Formula, Space group, System, Theory, Remark, Result, measured
Hf2Pt3Ru3, Pmmm, on the lattice of Hf2Pt3Ni3, PBEsol, -, density of states within about 0.2 eV of the Fermi level 0.802 states/eV per atom, -
PtNb3, "Pm-3n, cubic", lattice fixed to that of Hf3Pt, r2SCAN+rVV10, -, density of states within about 0.2 eV of the Fermi level 1.393 states/eV per atom, -
Zn8Ge, "I4/mmm, tetragonal", -, PBEsol, -, density of states within about 0.2 eV of the Fermi level 0.283 states/eV per atom, -
PtTiGe, "P4/nmm, tetragonal", +1.5% isotropic strain within the (001) plane, SCAN, -, density of states within about 0.2 eV of the Fermi level 0.348 states/eV per atom, -
Mn5Zr4Y, "P4/mmm, tetragonal", -, r2SCAN, -, density of states within about 0.2 eV of the Fermi level 1.216 states/eV per atom; spin polarisation near the Fermi level -56.41 %; largest spin moment on one atom 3.169 μB, -
InPd4Ni, "Cmmm, orthorhombic", 1.5 GPa, HISS, doubtful: it relaxed to a cell whose proportions differ from the given one's by over 8%, density of states within about 0.2 eV of the Fermi level 0.242 states/eV per atom; spin polarisation near the Fermi level 0.50 %; largest spin moment on one atom 0.985 μB, -
AlCu5Co2, "R-3m, rhombohedral", -0.75% axial strain in the [0001] direction, PBEsol, -, "density of states within about 0.2 eV of the Fermi level 0.635 states/eV per atom; spin polarisation near the Fermi level -44.93 %; largest spin moment on one atom 1.565 μB; energy relative to the unstrained cell 0.560 meV/atom; uniaxial stress, positive in tension -1.984 GPa", -
Zr3O, "R-3c, rhombohedral", "(11-20) in-plane biaxial strain of +3%, no out-of-plane cell relaxation", r2SCAN, -, "density of states within about 0.2 eV of the Fermi level 0.408 states/eV per atom; energy relative to the unstrained cell 29.54 meV/atom; mean in-plane stress, positive in tension 8.160 GPa", -
Sc3ZrN4, "Pm-3m, cubic", -, r2SCAN, -, density of states within about 0.2 eV of the Fermi level 0.136 states/eV per atom, -
K2BaIrO5, Immm, at 8 GPa, PBEsol, -, density of states within about 0.2 eV of the Fermi level 0.580 states/eV per atom, -
Ca2Pt2Al, Immm, -, MN15-L, -, density of states within about 0.2 eV of the Fermi level 0.418 states/eV per atom, -
Sn2InNi5, "R3m, rhombohedral", 2 GPa, PBEsol, -, density of states within about 0.2 eV of the Fermi level 0.593 states/eV per atom, -
MgRh2CoC, P4/mmm, -, LDA, -, density of states within about 0.2 eV of the Fermi level 0.822 states/eV per atom; largest spin moment on one atom 0.000 μB, -
Cu2SnGeS6, R3, -, rev-vdW-DF2, -, density of states within about 0.2 eV of the Fermi level 0.659 states/eV per atom, -
SnInAg, "C2/m, monoclinic", -, LDA, -, density of states within about 0.2 eV of the Fermi level 0.462 states/eV per atom, -
VTiB2, "Amm2, orthorhombic", -, HSE06, -, density of states within about 0.2 eV of the Fermi level 0.330 states/eV per atom; mean Fermi velocity 5.236 10⁵ m/s, -
FeCuCaGe2, "I-4m2, tetragonal", -, TASK, not the ground state, density of states within about 0.2 eV of the Fermi level 0.446 states/eV per atom; spin polarisation near the Fermi level -38.77 %; largest spin moment on one atom 2.973 μB, -
CuNi3Fe2, "P4/mmm, tetragonal", -, r2SCAN, -, density of states within about 0.2 eV of the Fermi level 0.616 states/eV per atom; spin polarisation near the Fermi level -57.07 %; largest spin moment on one atom 2.869 μB, -
Zn3Ni4Fe, "P4/mmm, tetragonal", -, r2SCAN, -, density of states within about 0.2 eV of the Fermi level 0.500 states/eV per atom; spin polarisation near the Fermi level -40.00 %; largest spin moment on one atom 3.019 μB, -
Fe3Al, Fm-3m, -, PBEsol+SOC, -, "density of states within about 0.2 eV of the Fermi level 0.878 states/eV per atom; largest spin moment on one atom 2.334 μB; largest orbital moment on one atom, in size 0.063 μB", "ordered moment = 2.18 μB (for Fe, the larger of two Fe sites' moments)"
AgCo4, I4/m, -, LDA, -, density of states within about 0.2 eV of the Fermi level 0.987 states/eV per atom; spin polarisation near the Fermi level -67.07 %; largest spin moment on one atom 1.619 μB, -
Au5Nb, "Cmmm, orthorhombic", "(001) in-plane biaxial strain of +2%, no out-of-plane cell relaxation", PBEsol, -, "density of states within about 0.2 eV of the Fermi level 0.871 states/eV per atom; energy relative to the unstrained cell 14.51 meV/atom; mean in-plane stress, positive in tension 6.445 GPa", -
cubic Laves phase Co2Nb, -, -1.5% axial strain in the [001] direction, PBEsol, "doubtful: the average over energy may be far from the value at the Fermi level itself, and can even change the other way", density of states within about 0.2 eV of the Fermi level 1.544 states/eV per atom, -
Cu4Zr3SiGe, "P-6, hexagonal", -, SCAN, -, density of states within about 0.2 eV of the Fermi level 0.346 states/eV per atom, -